First-principles data

- Ge2SSe, sheet, +2.4% biaxial strain in its plane: DFT (PBEsol) electron affinity 3.54 eV
- nantokite (CuCl), +4.5% uniaxial strain along [110]: DFT (PBE) volume 20.1 Å³/atom; vs observed: unstrained CuCl (F-43m): volume = 19.90 Å³/atom (diffraction)
- In2NAs (space group R3m): DFT (PBE) volume 22.3 Å³/atom
- zinc-blende CdSe (space group F-43m): DFT (LDA) volume 27.3 Å³/atom; vs observed: CdSe (P63mc): volume = 28.05 Å³/atom (diffraction)
- tetradymite-type Sb2SeTe2: PET-OMat-S+D3(BJ) (machine-learned potential) lowest optical phonon at the zone centre (negative if imaginary) 44.36 cm⁻¹
- Al4SbPAs2 (space group Pm), +1.5% uniaxial strain along [001], other dimensions held: DFT (PBEsol) (remark: without LO-TO splitting) top optical phonon 392 cm-1
- Na2H2OTe (space group Pm), -3% uniaxial strain along [010]: DFT (PBEsol) longest distance from Na to its first shell of neighbours 2.649 Å, mean transverse strain 0.704 %
- ordered ZnS0.2Te0.8 (space group R3m): DFT (PBE) mean electron mass 0.10 m_e
- ceria (CeO2) (space group Fm-3m), +4.5% uniaxial strain along [111]: PET-OMat-S (machine-learned potential) volume 13.8 Å³/atom; vs observed: unstrained CeO2 (Fm-3m): volume = 13.18 Å³/atom (298 K, diffraction)
- LaSi2NbO8 (space group I-4m2): PBE0@PBE calculated band gap 4.98 eV
- InGa2Al2As5 (space group R3m): DFT (r2SCAN) hole mass (harmonic mean over directions) 0.193 m_e
- Rb2TiF6 (space group P-3m1): DFT (PBE) density 3.540 g/cm³, mean distance to the nearest neighbour 2.150 Å, lattice constant a 6.036 Å, lattice constant c 4.949 Å, mean distance from the Rb site to its 12 nearest neighbours 3.092 Å; vs observed: density = 3.6 g/cm³